Computed values

DFT-r2SCAN run on Cu3 Hf1 O4 [C2/m, No. 12] finished: maximum local magnetic moment = 0.60 μB, μ_0M = 0.00 T, lowest energy among non-FM spin configurations, referenced to FM = -11 meV per magnetic atom
r²SCAN+rVV10, from the Fermi surface run on AgTe3 [Im-3m] finished: average plasma frequency = 6.58 eV
Boltzmann equation in r²SCAN+D4 run on zirconium diiodide [P63/mmc, No. 194], temperature: 300 finished: BTE-calculated mean phonon thermal conductivity κ_ph at 300 K using the r²SCAN functional = 9.59 W/m·K, lowest principal lattice thermal conductivity at 300 K from the phonon Boltzmann equation with r2SCAN force constants = 0.93 W/m·K, max-to-min anisotropy ratio of the phonon thermal conductivity at 300 K from r²SCAN BTE calculations = 15.00, ⟨Γ/ω⟩ (phonon BTE, r2SCAN, 300 K) = 0.69 %, off-diagonal share of the lattice thermal conductivity at 300 K from r2SCAN Boltzmann transport = 0.23 %
Boltzmann equation in r²SCAN run on Li6C3Cl2 [P21/c], temperature: 300 finished: r2SCAN direction-averaged lattice thermal conductivity κ_L at 300 K = 2.23 W/m·K, lowest principal lattice thermal conductivity at 300 K from the phonon Boltzmann equation with r2SCAN force constants = 2.01 W/m·K, max-to-min anisotropy ratio of the phonon thermal conductivity at 300 K from r²SCAN BTE calculations = 1.20, ⟨Γ/ω⟩ (phonon BTE, r2SCAN, 300 K) = 6.37 %, off-diagonal share of the lattice thermal conductivity at 300 K from r2SCAN Boltzmann transport = 30.62 %
r²SCAN+rVV10 run on As3 N1 [R-3m, No. 166] finished: formation energy = 0.3 eV per atom
DFT-r2SCAN run on Ru1 Si2 Zr6(11-21) surface [P-62m, No. 189] finished: surface energy per unit area = 1.8 J m⁻²
r²SCAN+rVV10 run on Tl2In10Sn3Te19 [C2] finished: mass per unit volume = 5.89 g/cc, energy relative to the most stable decomposition products = 28 meV atom⁻¹, cohesive energy E_c = 3.00 eV per atom
DFT-r2SCAN run on RaThAuHgPb2 [P3m1] finished: mass per unit volume = 10.92 g/cc, energy relative to the most stable decomposition products = 21 meV atom⁻¹, cohesive energy E_c = 3.38 eV per atom, DOS at the Fermi level = 0.35 per eV per atom
DFT-HSE06 run on Ag3 Ge5 P6 [I-43m, No. 217], carriers: electrons finished: minimum direct CB1–CB2 splitting near the CBM (HSE06, up to 5 eV) = 0.36 eV
DFT-r2SCAN run on rock-salt scandium phosphide finished: formation energy = -1.7 eV per atom; vs experiment: formation enthalpy -343 kJ/mol, or -1.78 eV/atom (298 K, Knudsen effusion at 1767-2209 K)
r²SCAN+rVV10 run on Ga3Mo4Se10S [P321] finished: shear modulus μ = 19 GPa, modulus of elasticity = 50 GPa
r²SCAN+rVV10 run on Ag3 Ta1 Te4 [P-43m, No. 215] finished: bulk modulus K = 22 GPa
DFT-r2SCAN run on A15 Ta3Sb finished: formation energy = -0.2 eV per atom
DFT-r2SCAN run on C10 Mo4 Sc4 Ta1 Ti1(01-18) surface [R-3m, No. 166] finished: surface energy per unit area = 2.6 J m⁻²
DFT-r2SCAN run on Bi1 S1 Y2 [R-3m, No. 166] finished: mass per unit volume = 6.68 g/cc, energy relative to the most stable decomposition products = 81 meV atom⁻¹, cohesive energy E_c = 4.98 eV per atom, DOS at the Fermi level = 0.42 per eV per atom
DFT-r2SCAN run on BaCu3AuTe2 [P21/m] finished: net spin moment = 0.0 μB/atom
DFT-r2SCAN run on silicon dioxide [R32, No. 155] finished: shear modulus μ = 28 GPa, modulus of elasticity = 75 GPa; vs experiment: SiO2 (amorphous, fused silica): shear modulus 32 GPa, Young's modulus 72 GPa (fibre)
r²SCAN+rVV10 run on B6 V1 W2 [R-3m, No. 166] finished: average volume per atom = 9 Å³ per atom
DFT-r2SCAN run on KNa5(O2)3 [Amm2], (120) surface, another cut (remark: may be polar) finished: surface energy per unit area = 0.7 J m⁻²
DFT-r2SCAN run on Sr3Hg3Sb4 [I-43d] finished: formation energy = -0.7 eV per atom
G0W0@r²SCAN run on Bi1 Cu1 [Pmma, No. 51] finished: excited-electron lifetime at 2 eV from one-shot GW = 13.1 fs, electron inelastic mean free path λ at 2 eV in the G0W0 approximation = 13.5 nm, electron inelastic mean free path λ at 5 eV in the G0W0 approximation = 2.1 nm, G0W0 hole lifetime at 2 eV = 13.1 fs, G0W0 hole inelastic mean free path at 2 eV = 2.7 nm
DFT-r2SCAN run on molybdenum borocarbide [Cmcm, No. 63] finished: bulk modulus K = 333 GPa
DFT-HSE06 run on Hf3 O16 V4 [P-1, No. 2], temperature: 300 finished: largest principal value of the lattice thermal conductivity tensor at 300 K (HSE06, phonon BTE) = 2.23 W/m·K, directionally averaged lattice thermal conductivity κ_L of the isotopically pure crystal at 300 K from the HSE06 phonon BTE = 2.04 W/m·K, fraction of the scattering of heat-carrying phonons arising from four-phonon (4ph) processes in an HSE06 Boltzmann transport calculation at 300 K = 5.8 %, κ-weighted median phonon MFP (HSE06, BTE, 300 K) = 16.1 nm, 300 K lattice thermal conductivity (LTC) along a from the Peierls–Boltzmann equation using HSE06 = 2.08 W/m·K, lattice thermal conductivity along the b axis at 300 K from the Boltzmann transport equation with HSE06 = 1.85 W/m·K
DFT-r2SCAN run on Ag10 In6 P7(119) surface [P-4m2, No. 115] finished: surface energy per unit area = 0.7 J m⁻²